Gd2RhSi3 (P63/mmc): calculated and measured properties

Lattice constant c
- calculated, PBE+U: 8.068 Å
- expt.: 7.976 Å

Lattice constant a
- calculated, PBE+U: 8.213 Å
- expt.: 8.112 Å